{"compound": "Al5PSb4", "space_group": "R3m", "method": "DFT-r2SCAN", "a-axis lattice constant [angstrom]": 4.274, "lattice parameter c [angstrom]": 52.40, "density [g/cc]": 3.924, "⟨d_NN⟩ [angstrom]": 2.579, "minimum first-shell distance around Sb [angstrom]": 2.640, "longest Sb bond length in the first coordination shell [angstrom]": 2.671}
{"compound": "GaAl2As2Sb", "space_group": "Pm, #6", "method": "DFT-HSE06", "a-axis lattice constant [angstrom]": 7.153, "lattice parameter b [angstrom]": 4.128, "lattice parameter c [angstrom]": 10.10, "density [g/cc]": 4.401, "⟨d_NN⟩ [angstrom]": 2.490, "β (conventional cell) [°]": 90.12}
{"compound": "GaAl2N3", "space_group": "I4/mmm, #139", "method": "DFT-r2SCAN", "a-axis lattice constant [angstrom]": 2.900, "lattice parameter c [angstrom]": 12.32, "density [g/cc]": 5.310, "⟨d_NN⟩ [angstrom]": 2.021, "minimum first-shell distance around N [angstrom]": 2.006, "longest N bond length in the first coordination shell [angstrom]": 2.088}
{"compound": "Ta4CN", "space_group": "P-3m1", "method": "DFT-r2SCAN", "a-axis lattice constant [angstrom]": 3.102, "lattice parameter c [angstrom]": 9.770, "density [g/cc]": 15.29, "⟨d_NN⟩ [angstrom]": 2.180}
{"compound": "Sr2BiH2", "space_group": "I4/mmm, #139", "method": "DFT-r2SCAN", "a-axis lattice constant [angstrom]": 4.065, "lattice parameter c [angstrom]": 14.22, "density [g/cc]": 5.459, "⟨d_NN⟩ [angstrom]": 2.690, "average distance from Bi to its 20 nearest neighbors [angstrom]": 3.890}
{"compound": "Cs2TlCl3", "space_group": "Immm, #71", "system": "+0.75% equibiaxial strain in (001)", "method": "DFT-HSE06", "a-axis lattice constant [angstrom]": 4.871, "lattice parameter b [angstrom]": 6.940, "lattice parameter c [angstrom]": 14.47, "density [g/cc]": 3.915, "⟨d_NN⟩ [angstrom]": 3.368, "minimum first-shell distance around Cs [angstrom]": 3.436}
{"compound": "Na2TiCrS4", "space_group": "P2/m, #10", "method": "DFT-r2SCAN", "a-axis lattice constant [angstrom]": 6.273, "lattice parameter b [angstrom]": 3.599, "lattice parameter c [angstrom]": 6.814, "density [g/cc]": 3.107, "⟨d_NN⟩ [angstrom]": 2.554, "β (conventional cell) [°]": 107.8}
{"compound": "SrCaNI", "space_group": "P-3m1, #164", "method": "DFT-r2SCAN", "a-axis lattice constant [angstrom]": 3.912, "lattice parameter c [angstrom]": 15.05, "density [g/cc]": 4.472, "⟨d_NN⟩ [angstrom]": 2.765}
{"compound": "TiPdGe", "space_group": "P-62m, #189", "system": "+2.4% equibiaxial strain in (0001)", "method": "DFT-r2SCAN", "a-axis lattice constant [angstrom]": 6.751, "lattice parameter c [angstrom]": 3.596, "density [g/cc]": 7.963, "⟨d_NN⟩ [angstrom]": 2.587, "minimum first-shell distance around Ge [angstrom]": 2.514, "longest Ge bond length in the first coordination shell [angstrom]": 2.749, "experiment": "unstrained TiPdGe (P-62m): a = 6.603, c = 3.7 Å (293 K, diffraction)"}
{"compound": "Ti2Pd2GeSi", "space_group": "R3m, #160", "system": "-1.2% equibiaxial strain in (0001)", "method": "DFT-r2SCAN", "a-axis lattice constant [angstrom]": 4.107, "lattice parameter c [angstrom]": 41.13, "density [g/cc]": 6.788, "⟨d_NN⟩ [angstrom]": 2.524, "minimum first-shell distance around Pd [angstrom]": 2.512, "longest Pd bond length in the first coordination shell [angstrom]": 2.598}
{"compound": "Ruddlesden–Popper Sr3Ti2O7", "space_group": "I4/mmm, #139", "system": "-0.8% equibiaxial strain in (001)", "method": "DFT-r2SCAN", "a-axis lattice constant [angstrom]": 3.871, "lattice parameter c [angstrom]": 20.45, "density [g/cc]": 5.099, "⟨d_NN⟩ [angstrom]": 2.105, "minimum first-shell distance around Ti [angstrom]": 1.936, "longest Ti bond length in the first coordination shell [angstrom]": 1.994, "experiment": "unstrained Sr3Ti2O7 (I4/mmm): a = 3.902, c = 20.371 Å (powder, X-ray diffraction)"}
{"compound": "Fr2KLaI6", "space_group": "Fm-3m", "method": "DFT-r2SCAN", "a-axis lattice constant [angstrom]": 12.97, "density [g/cc]": 4.217, "⟨d_NN⟩ [angstrom]": 3.453, "average distance from Fr to its 12 nearest neighbors [angstrom]": 4.587}
{"compound": "Zn3SeTe2", "space_group": "I-4m2, #119", "method": "DFT-PBEsol", "a-axis lattice constant [angstrom]": 4.202, "lattice parameter c [angstrom]": 17.70, "density [g/cc]": 5.636, "⟨d_NN⟩ [angstrom]": 2.548}
{"compound": "Zr2SSeTe2", "space_group": "P3m1, #156", "system": "+0.8% strain applied along the [11-20] axis", "method": "r2SCAN+D3(BJ)", "a-axis lattice constant [angstrom]": 3.762, "lattice parameter c [angstrom]": 13.33, "density [g/cc]": 5.544, "⟨d_NN⟩ [angstrom]": 2.772, "minimum first-shell distance around S [angstrom]": 2.615, "longest S bond length in the first coordination shell [angstrom]": 2.619}
{"compound": "F", "space_group": "C2/m, #12", "system": "at 1.5 GPa", "method": "r2SCAN+D3(BJ)", "remark": "doubtful", "a-axis lattice constant [angstrom]": 5.026, "lattice parameter b [angstrom]": 2.943, "lattice parameter c [angstrom]": 3.748, "density [g/cc]": 2.527, "⟨d_NN⟩ [angstrom]": 1.398, "minimum first-shell distance around F [angstrom]": 1.398, "experiment": "F2 (solid) at ambient pressure: density = 1.9 g/cm³"}
{"compound": "Zr2Co2Ag", "space_group": "Immm, #71", "system": "+0.75% equibiaxial strain in (001)", "method": "DFT-r2SCAN", "a-axis lattice constant [angstrom]": 4.294, "lattice parameter b [angstrom]": 5.317, "lattice parameter c [angstrom]": 7.304, "density [g/cc]": 8.130, "⟨d_NN⟩ [angstrom]": 2.454, "minimum first-shell distance around Ag [angstrom]": 2.657}